At the PBEsol level, the (100) face of strontium titanium tin oxide Sr2TiSnO6 (I4/m) (film thickness 11.2 Å) shows a conduction band minimum below the vacuum level of 3.62 eV. At the PBE+D3(BJ) level, the wurtzite magnesium telluride(10-10) surface (film thickness 4.0 Å) shows a conduction band minimum below the vacuum level of 2.63 eV. At the r2SCAN level, Sc2Al (P63/mmc) shows an average DOS within approximately ±0.4 eV of the Fermi level of 1.033 states/eV per atom. At the AM05 level, an Al-on-Si substitution (Al_Si) in Si3GeO8 (R-3) (1 out of 6) (remark: doubtful: it includes the strain energy of another functional's geometry) shows a substitution energy of 0.48 eV. According to PBEsol, the (010) face of lead zinc sulfide PbZnS2 (Cm) (film thickness 7.5 Å) (remark: doubtful: the cells may differ in a second way, such as a distortion that only some of them made, so their differences needn't come from the stated change) has an average nearest-neighbor distance of 2.408 Å, a film thickness (nucleus to nucleus) of 7.185 Å and a shortest nearest-neighbor distance of 2.229 Å. According to r2SCAN, a neutral N vacancy (next to 4 Al) in In3GaAl2N6 (P3m1) (36-atom cell, from the pure elements) (remark: doubtful: it includes the strain energy of another functional's geometry) has a formation energy E_f of 5.13 eV. According to PBEsol, pyrite platinum diphosphide has a formation energy per atom of -0.77 eV/atom. At the PET-OMAD-S (machine-learned potential) level, silver indium telluride (AgInTe2) (R3m) shows a C44 of 8.46 GPa, a ν (Hill average) of 0.378, a longitudinal wave speed cL in a polycrystal of 3.012 km/s, a transverse elastic wave velocity in the polycrystal of 1.333 km/s and a θD^el of 139.2 K. In the lab, AgInTe2 (I-42d) shows a Debye temperature of 156 K (calorimetric, low-temperature heat capacity). In the lab, AgInTe2 (diamond-like, I-42d) shows a longitudinal speed of sound of 3.159 km/s (ceramic, ultrasonic resonance interference) and a transverse speed of sound of 1.516 km/s (ceramic, ultrasonic resonance interference). At the PBEsol level, HgTe (F-43m) shows a lattice parameter a of 6.510 Å, a calculated density of 7.901 g cm⁻³, an average nearest-neighbor distance of 2.819 Å and a shortest nearest-neighbor distance of 2.819 Å. In experiments on HgTe (F-43m), a = 6.44 Å (sphalerite) and the density is 8.09 g/cm³ (coloradoite, calculated from X-ray cell). According to PBEsol, the magnesium manganese molybdenum nitride MgMnMo2N4 (P-3m1) has an average DOS within approximately ±0.2 eV of the Fermi level of 0.304 states/eV per atom, a spin polarization ratio near the Fermi energy of -4.98 % and a maximum spin magnetic moment on a single atom of 1.729 Bohr magnetons. At the PBE level, the (010) face of indium aluminum arsenide In2AlAs3 (Cc) (film thickness 12.8 Å) shows a calculated Eg (direct) of 0.846 eV. At the r2SCAN level, the (001) surface of In2WO6 (P42/mnm) (19.3 Å film) shows a surface formation energy of 1.39 J/m².